{"formula": "arsenic selenide", "sg": "P2_1/c, #14", "case": "sheet, 2 layers", "xc": "DFT-LDA", "hole mass (harmonic mean over directions) [m_e]": 0.363}
{"formula": "orthorhombic germanium monosulfide", "sg": "Pnma, #62", "case": "selenium at the sulfur position (Se_S), 1 in 16", "xc": "r2SCAN+rVV10", "substitution energy [eV]": 0.29}
{"formula": "ordered Sc0.5Al0.25Ga0.25N", "sg": "P4/mmm, #123", "xc": "GGA-PBE", "lattice constant a [Å]": 3.091, "lattice constant c [Å]": 8.804}
{"formula": "IrPtSi2", "sg": "P2_1/m, #11", "case": "gallium at the silicon position (Ga_Si) (6-fold site), 6.25% Ga", "xc": "GGA-PBE", "density of states within about 0.4 eV of the Fermi level [states/eV per atom]": 0.176}
{"formula": "Ag3Cu", "sg": "Pm-3m, #221", "xc": "r²SCAN", "bulk modulus [GPa]": 115}
{"formula": "AlAs2Ga2Sb", "sg": "Pmn2_1, #31", "xc": "GGA-PBEsol", "computed widest gap near the Fermi level [eV]": 0.510, "computed gap between filled and empty levels [eV]": 0.510}
{"formula": "(1 1 0) hafnium silicate surface", "sg": "I4_1/amd, #141", "case": "4.7 Å film", "xc": "MACE-MPA-0 (machine-learned potential)", "surface energy [J/m2]": 1.23}
{"formula": "Sc5N4P", "sg": "I4/m", "case": "(001) surface, 9.5 Å film", "xc": "GGA-PBE", "remark": "doubtful", "density of states within about 0.2 eV of the Fermi level [states/eV per atom]": 0.022}
{"formula": "NbTe4W", "sg": "P-6m2, #187", "case": "neutral niobium self-interstitial (Nb_i), 24-atom cell", "xc": "DFT-LDA", "density of states within about 0.4 eV of the Fermi level [states/eV per atom]": 0.500}
{"formula": "Al7AsSb6", "sg": "R3m, #160", "case": "neutral aluminum vacancy (V_Al) (site 3 of 7), 42-atom cell", "xc": "HSE", "remark": "doubtful", "net spin moment of the cell [μB]": 0.000, "largest spin moment on one atom [μB]": 0.007}
{"formula": "GaSc2BN4", "sg": "Aem2", "xc": "DFT-LDA", "remark": "doubtful: it includes the strain energy of another functional's geometry", "formation energy [eV/atom]": -1.38}
{"formula": "(10-11) AlGaO3 surface", "sg": "R-3, #148", "case": "4.0 Å film", "xc": "optB88-vdW", "computed band gap [eV]": 2.64, "measured": "AlGaO3 (alloy, R-3c): band gap = 6.45 eV (film, XPS energy-loss onset)"}
{"formula": "C3Si5", "case": "sheet", "xc": "HSE", "ionization energy [eV]": 5.12}
{"formula": "(1 0 0) FeLaPtSi2 surface", "sg": "I-4m2, #119", "case": "6.1 Å film", "xc": "GGA-PBE", "remark": "doubtful", "mean distance to the nearest neighbour [Å]": 2.495, "distance between the film's outermost nuclei [Å]": 4.383, "shortest distance between two atoms [Å]": 2.279}
{"formula": "WNb2VO8", "sg": "Pmmm", "xc": "GGA-PBE", "density [g/cm³]": 6.611, "mean distance to the nearest neighbour [Å]": 2.001, "lattice constant a [Å]": 2.905, "lattice constant b [Å]": 6.862, "lattice constant c [Å]": 6.912, "mean distance from V to its 6 nearest neighbours [Å]": 2.028}
{"formula": "Ge2Ni3Pd2PtSi", "sg": "Pm, #6", "xc": "GGA-PBEsol", "formation energy [eV/atom]": -0.50}